crystal; space group; case; method; remark; volume [Å^3/atom]; measured
rhombohedral nickel carbide; -; -; SevenNet-l3i5 (machine-learned potential); -; 9.8; -
Ir1 Mo1 O6 Ru1; No. 164; P3̄m1-type order, 33% pairs of dissimilar atoms; GGA-PBEsol; not the ground state; 9.6; -
Ag2 Ga3 Zn3; No. 155; -; HSE; -; 16.6; -
Mo6 Nb1; No. 166; -; r²SCAN; -; 16.0; -
Fe4Pt4Ni; I4/mmm; at 8 GPa; EAM (force field); -; 12.0; -
Pb7 Se8 Sn1; No. 225; -; rSCAN; -; 29.0; -
C₇H₃F₂N; No. 11; at 1.5 GPa; HSE06+D3; -; 10.5; C7H3F2N (P21/m) at ambient pressure: volume = 11.80 Å³/atom (172 K, diffraction)
WIr2Co; Amm2; -; r²SCAN; -; 13.7; -
Sc3Ni; Cmcm; -; MACE-MPA-0 (machine-learned potential); -; 20.5; -
Sn1 U1; No. 166; uniaxially strained by +1.6% along [0001]; HSE; doubtful: it relaxed to a cell whose proportions differ from the given one's by over 8%; 26.0; -
Au3 Nb1 Pd4; No. 139; -; r²SCAN; -; 16.2; -
Co1 Cr1 Mn14; No. 123; -; GGA-PBEsol; -; 10.4; -